Sn7Sb [I-42m] (on the lattice of Sn7Ge) was studied in LDA, where its average DOS within approximately ±0.2 eV of the Fermi level equals 0.411 states/eV per atom.

Within HSE06, SrAl2P2 [R-3m] is found to have a ρ_calc of 2.974 g/cc, an average nearest-neighbor distance of 2.572 angstrom, a cell parameter a of 3.904 angstrom, a unit-cell parameter c of 25.84 angstrom and a mean bond length between the Al site and its 4 nearest neighbours of 2.481 angstrom.

Pt1 Ru3 Sc2 [R-3m, no. 166] was studied in SevenNet-l3i5 (machine-learned potential), where its shear modulus (VRH average) equals 46.67 GPa, its Hill Young's modulus EH equals 129.2 GPa, its elastic stiffness coefficient c11 equals 279.9 GPa, its elastic stiffness coefficient c12 equals 166.6 GPa, its elastic stiffness coefficient c13 equals 138.5 GPa and its elastic stiffness coefficient c33 equals 239.2 GPa.

Ir1 Ru3 [P6₃/mmc, no. 194] was studied in revTPSS, where its average DOS within approximately ±0.4 eV of the Fermi level equals 0.851 states/eV per atom.

Within PBEsol, Al3 C2 N1 Ti6 [Cm, no. 8] is found to have an average DOS within approximately ±0.4 eV of the Fermi level of 0.443 states/eV per atom.

Experimentally, unstrained SnSe (Fm-3m) has a volume of 27.27 Å³/atom (diffraction). alpha-tin selenide (-0.8% uniaxial strain along [100]) was studied in LDA, where its cell volume per atom equals 26 Å^3/atom.

Ge2 S3 [R-3, no. 148] (-2% uniaxial strain along [0001]) was studied in rVV10, where its strain energy equals 0.693 meV atom⁻¹ and its uniaxial normal stress (compression negative) equals -0.524 GPa.

Br5 Cl1 Cs2 Li4 [I-42m, no. 121] was studied in PET-OMat-S+D3(BJ) (machine-learned potential), where its cell volume per atom equals 28 Å^3/atom.

Within RPA@r2SCAN, C1 Ga1 W2 [P6₃/mmc, no. 194] is found to have a formation energy from the elements of 0.1 eV atom⁻¹.

Within r2SCAN+SOC, Ca1 Ge2 Mg1 Rh2 [P-3m1, no. 164] is found to have a cell volume per atom of 18 Å^3/atom.

Ag1 Na1 O2 [C2/c, no. 15] was studied in PBEsol, where its softest optical mode frequency at q = 0 (negative if unstable) equals 109.7 1/cm, its average electronic part of the relative permittivity equals 4.754 and its mean long-wavelength refractive index equals 2.180.

Hf3 S2 Se1 Te3 [R3, no. 146] (-3% biaxial strain in the (0001) plane, other dimensions held) was studied in LDA, where its average DOS within approximately ±0.2 eV of the Fermi level equals 0.297 states/eV per atom.

Within HISS, Be4 Se1 Te3 [Amm2, no. 38] (+3% biaxial strain in the (010) plane, other dimensions held) (remark: without LO-TO splitting) is found to have a highest Γ-point phonon frequency of 508 1/cm.

S2 Se2 Te2 Zr3 [C2/m, no. 12] was studied in r2SCAN+D3(BJ), where its ρ_calc equals 5.129 g/cc, its average nearest-neighbor distance equals 2.661 angstrom, its cell parameter a equals 14.87 angstrom, its lattice parameter b equals 3.795 angstrom, its unit-cell parameter c equals 8.976 angstrom and its β (conventional cell) equals 106.3 degrees.

Ge1 Ni1 Sc1 [Pnma, no. 62] was studied in PBEsol, where its cell volume per atom equals 15 Å^3/atom.

Al1 N3 Sc2 [Immm, no. 71] (-0.5% uniaxial strain along [001]) was studied in HSE06, where its maximum first-shell N–neighbour separation r_max equals 2.240 angstrom and its average Poisson strain equals 0.099 %.